DFT results

* YLiSF2 (space group Cmcm, #63): r²SCAN formation energy per atom -3.25 eV atom⁻¹
* BaGeF6 (space group R-3m, #166): r2SCAN+rVV10 cell volume per atom 13.5 Å^3/atom [experimental value: volume = 13.63 Å³/atom (diffraction)]
* Ni2BO6Br (space group R3, #146): HSE06 spin-alignment-induced bandgap narrowing in HSE06 0.42 eV, E_g (HSE06, FM) 4.12 eV
* B1 KI: PBE formation energy per atom -1.50 eV atom⁻¹ [experimental value: formation enthalpy = -327.6 kJ/mol (NaCl type, 298 K)]
* Li2SrCa2O4 (space group R-3m): r²SCAN signed distance to the hull of all other phases (positive above) 34 meV atom⁻¹
* Cu3Mg2V2O10 (space group P-3m1): r²SCAN formation energy per atom -2.03 eV atom⁻¹
* OsK3O6 (space group P2_1, #4): r²SCAN (remark: the magnetic order is undecided) net magnetic moment μ 0.10 μ_B/atom
* Na2MgGeTe4 (space group I-42m): HSE06 calculated band gap 0.87 eV
* NiScGeSi (space group Cmcm, #63): r²SCAN net magnetic moment μ 0.00 μ_B/atom
* KIF2 (space group P4/mmm, #123): r²SCAN calculated band gap 0.90 eV
* MnKO4 (space group I4_1/a, #88): r²SCAN cell volume per atom 15.8 Å^3/atom [experimental value: MnKO4 (Pnma): volume = 16.20 Å³/atom (diffraction)]
* C5H4Se3 (space group Cmc2_1, #36): r2SCAN+D4 net magnetic moment μ 0.00 μ_B/atom
* Nb5Na3O10 (space group C2, #5): r²SCAN D_calc 5.14 g/cm³, E_coh 6.10 eV atom⁻¹, density of states at the Fermi energy 0.34 per eV per atom
* W2Ta2LiB5 (space group P-1, #2): PBE D_calc 12.39 g/cm³, E_coh 7.06 eV atom⁻¹, density of states at the Fermi energy 0.32 per eV per atom
* YRbCs2F6 (space group Fm-3m, #225): PBE formation energy per atom -3.31 eV atom⁻¹
* SnB2O3F2 (space group P31m): r2SCAN+rVV10 net magnetic moment μ 0.00 μ_B/atom
* V2YNa3O8 (space group P-3m1, #164): r2SCAN+rVV10 formation energy per atom -2.71 eV atom⁻¹
* NH3BH3 (space group Pmn2_1, #31): r2SCAN+rVV10 net magnetic moment μ 0.00 μ_B/atom
* Rh3PS4 (space group Cc, #9): HSE06 calculated band gap 1.17 eV
* Al8Mn4Nb (space group I4/mmm, #139): r²SCAN net magnetic moment μ 0.75 μ_B/atom
* ThMnCoSrO6 (space group P-1, #2): r²SCAN net magnetic moment μ 0.60 μ_B/atom
* CuRbO2 (space group Cmcm, #63): HSE06 calculated band gap 3.02 eV
* YSc3 (space group P63/mmc): PBE formation energy per atom 0.02 eV atom⁻¹
* MnO2 (space group P21/c): r²SCAN net magnetic moment μ 0.00 μ_B/atom